Computed values

compound; space group; experiment; method; result
Ta2Ti3C2N3; P3m1; -; DFT-r2SCAN; "density 9.007 g/cm^3; mean NN distance 2.188 angstrom; a 2.963 angstrom; unit-cell parameter c 13.86 angstrom; mean Ti-site bond distance (CN = 6) 2.190 angstrom"
AgCu2SbTe4; I-42m; -; DFT-r2SCAN; "density 6.091 g/cm^3; mean NN distance 2.625 angstrom; a 6.220 angstrom; unit-cell parameter c 12.22 angstrom; mean Sb-site bond distance (CN = 4) 2.819 angstrom"
InAlBSb3; Pmn21; -; DFT-r2SCAN; "density 5.315 g/cm^3; mean NN distance 2.490 angstrom; a 4.207 angstrom; lattice constant b 12.90 angstrom; unit-cell parameter c 5.962 angstrom; avg. 1NN shell distance (Sb site) 2.533 angstrom"
PtN2; Pa-3; a = 4.804 Å (synchrotron X-ray diffraction); DFT-r2SCAN; "density 13.23 g/cm^3; mean NN distance 1.639 angstrom; a 4.821 angstrom; mean N-site bond distance (CN = 4) 1.917 angstrom"
LuSc3S4F4; I4mm; -; DFT-HSE06; "density 5.029 g/cm^3; mean NN distance 2.450 angstrom; a 5.062 angstrom; unit-cell parameter c 13.25 angstrom; average distance between Sc and its 4 nearest neighbours 2.334 angstrom; average distance between Lu and its 4 nearest neighbours 2.342 angstrom"
ScPt2In; P63/mmc; -; DFT-r2SCAN; "density 12.22 g/cm^3; mean NN distance 2.759 angstrom; a 4.480 angstrom; unit-cell parameter c 8.598 angstrom; mean In-site bond distance (CN = 6) 2.704 angstrom"
Li2TlAs; Fm-3m; -; DFT-r2SCAN; "density 6.483 g/cm^3; mean NN distance 2.900 angstrom; a 6.697 angstrom; mean As-site bond distance (CN = 8) 2.900 angstrom"
HgCd5Se2Te4; P3m1; -; DFT-r2SCAN; "density 5.981 g/cm^3; mean NN distance 2.757 angstrom; a 4.541 angstrom; unit-cell parameter c 22.24 angstrom; mean Hg-site bond distance (CN = 4) 2.823 angstrom"
YScO3; P63/mmc; YScO3 (perovskite, Pnma): density = 4.931 g/cm³ (from unit-cell volume); DFT-r2SCAN; "density 4.471 g/cm^3; mean NN distance 2.104 angstrom; a 3.565 angstrom; unit-cell parameter c 12.27 angstrom; minimum nearest-neighbour distance for Sc 2.055 angstrom"
GeS2; P42/nmc; "a = 3.469, c = 10.975 Å (powder, Rietveld refinement); GeS2 (orthorhombic, Fdd2): density = 2.94 g/cm³ (287 K)"; r2SCAN+D3(BJ); "density 3.423 g/cm^3; mean NN distance 2.233 angstrom; a 3.472 angstrom; unit-cell parameter c 11.00 angstrom; minimum nearest-neighbour distance for Ge 2.233 angstrom"
CdAlPSe; R3m; -; DFT-r2SCAN; "density 4.323 g/cm^3; mean NN distance 2.441 angstrom; a 4.019 angstrom; unit-cell parameter c 20.55 angstrom; mean Al-site bond distance (CN = 4) 2.415 angstrom"
ScInBiO2; I4mm; -; DFT-r2SCAN; "density 7.267 g/cm^3; mean NN distance 2.345 angstrom; average distance between Sc and its 4 nearest neighbours 2.052 angstrom; average distance between In and its 4 nearest neighbours 2.220 angstrom"
IrNi2GaB; P4/mmm; -; DFT-r2SCAN; "density 11.02 g/cm^3; mean NN distance 2.090 angstrom; a 3.823 angstrom; unit-cell parameter c 4.025 angstrom; mean Ga-site bond distance (CN = 12) 2.751 angstrom"
Co3NiTe4O4; I4mm; -; DFT-PBEsol; "density 6.470 g/cm^3; mean NN distance 2.060 angstrom; a 5.190 angstrom; unit-cell parameter c 15.44 angstrom; average distance between Ni and its 4 nearest neighbours 1.956 angstrom; average distance between Co and its 4 nearest neighbours 1.879 angstrom"
CaCu2GaAl; I-4m2; -; DFT-r2SCAN; "density 4.998 g/cm^3; mean NN distance 2.599 angstrom; a 4.079 angstrom; unit-cell parameter c 10.54 angstrom; mean Cu-site bond distance (CN = 5) 2.473 angstrom"
Y2Pt2Ni; Immm; -; DFT-r2SCAN; "density 10.54 g/cm^3; mean NN distance 2.691 angstrom; a 4.252 angstrom; lattice constant b 5.588 angstrom; unit-cell parameter c 8.307 angstrom; mean Ni-site bond distance (CN = 4) 2.559 angstrom"
Y6TeS12; R-3; -; DFT-PBEsol; "density 3.952 g/cm^3; mean NN distance 2.632 angstrom; a 11.63 angstrom; unit-cell parameter c 11.26 angstrom; mean Y-site bond distance (CN = 7) 2.777 angstrom"
CsK3BeBi2; R3m; -; DFT-HSE06; "density 3.545 g/cm^3; mean NN distance 3.082 angstrom; a 6.236 angstrom; unit-cell parameter c 28.26 angstrom; average distance between Cs and its 11 nearest neighbours 4.030 angstrom; average distance between K and its 11 nearest neighbours 4.088 angstrom"
B2AsN; P-4m2; -; DFT-HSE06; "density 4.875 g/cm^3; mean NN distance 1.772 angstrom; average distance between N and its 4 nearest neighbours 1.705 angstrom; average distance between As and its 4 nearest neighbours 1.971 angstrom"
RbMgAsBr6; P312; -; DFT-HSE06; "density 3.425 g/cm^3; mean NN distance 2.750 angstrom; a 6.906 angstrom; unit-cell parameter c 7.795 angstrom; average distance between Br and its 2 nearest neighbours 2.666 angstrom"
FrCdI2Cl; P4/mmm; -; DFT-HSE06; "density 5.354 g/cm^3; mean NN distance 3.074 angstrom; a 6.045 angstrom; unit-cell parameter c 5.303 angstrom; average distance between Cl and its 2 nearest neighbours 2.652 angstrom; average distance between I and its 2 nearest neighbours 3.022 angstrom"
Cd3HgSe4; P3m1; -; DFT-r2SCAN; "density 6.101 g/cm^3; mean NN distance 2.659 angstrom; a 4.349 angstrom; unit-cell parameter c 14.18 angstrom; mean Se-site bond distance (CN = 4) 2.662 angstrom"
Cd4Zn2Se2TeS3; P1; -; DFT-HSE06; "density 5.111 g/cm^3; mean NN distance 2.464 angstrom; a 6.847 angstrom; lattice constant b 7.235 angstrom; unit-cell parameter c 7.271 angstrom; average distance between Te and its 4 nearest neighbours 2.763 angstrom"
Bi2PS; R-3m; -; DFT-PBEsol; "density 8.233 g/cm^3; mean NN distance 2.884 angstrom; a 3.918 angstrom; unit-cell parameter c 21.89 angstrom; mean P-site bond distance (CN = 6) 2.862 angstrom"